Calculations on manganese aluminum hydride (MnAlH₆) [R3̄] with hybrid DFT (HSE06) (remark: doubtful: it relaxed to a cell whose proportions differ from the given one's by over 8%) yield a calculated band gap of 0.00 eV.

Calculations on In3Ga2P3As2 [R3m] with DFT (LDA) yield a calculated band gap of 0.00 eV.

Calculations on sodium barium strontium arsenide (Na₂BaSrAs₂) [P4̄m2] with LDA (VWN) yield a calculated band gap of 0.69 eV.

Calculations on SrHfF6 [Fm-3m] (on the lattice of CaHfF6) with hybrid DFT (HSE06) yield a calculated band gap of 9.60 eV.

With HISS, we obtain for Sc₃BC₃ [P4/mmm] a calculated band gap of 0.00 eV.

Calculations on magnesium cadmium telluride (Mg₂Cd₅Te₇) [Imm2] with r2SCAN0 yield a calculated band gap of 2.93 eV.

With r2SCAN50, we obtain for MgSO₄ [Cmcm] a calculated band gap of 11.56 eV.

Calculations on calcium bismuth hafnium oxide (CaBi₂HfO₆) [R3] with hybrid DFT (HSE06) yield a calculated band gap of 4.40 eV.

With DFT (r2SCAN), we obtain for Cs₂KRbCa₄Sb₄ [I4mm] a calculated band gap of 1.95 eV.

Calculations on copper indium aluminum telluride (CuIn₄AlTe₈) [P4̄2m] with DFT (r2SCAN) yield a calculated band gap of 0.71 eV.

With HISS, we obtain for calcium mercury bromide (CaHgBr₂) [R3̄m] a calculated band gap of 3.89 eV.

Calculations on moganite (SiO2) [C2/c] (+3% biaxial strain in the (100) plane, other dimensions held) with HSE12s yield a calculated band gap of 7.84 eV. In experiments on SiO2 (P3221), the optical gap is 8.5 eV (the onset of absorption, not the exciton's peak, at 80 K, by optical absorption, on a single crystal).

Calculations on ordered Si₀.₅Ge₀.₅ [P4̄m2] with MGGAC yield a calculated band gap of 1.05 eV. Experiment gives Si0.5Ge0.5 (alloy, amorphous) an optical gap of 1.45 eV (film, hydrogenated a-Si,Ge:H, about 50 at.% Ge, glow discharge, Tauc plot).

Calculations on zirconium titanium selenide (ZrTi₂Se₆) [R3̄] (+4.5% equibiaxial strain in (0001)) with HSE06+D3(BJ) yield a calculated band gap of 0.16 eV.

Calculations on indium gallium aluminum nitride (InGaAl₂N₄) [R3m] with TASK yield a calculated band gap of 2.00 eV.

With DFT (r2SCAN), we obtain for Ba2Bi2O2S3 [C2/m] a calculated band gap of 1.93 eV.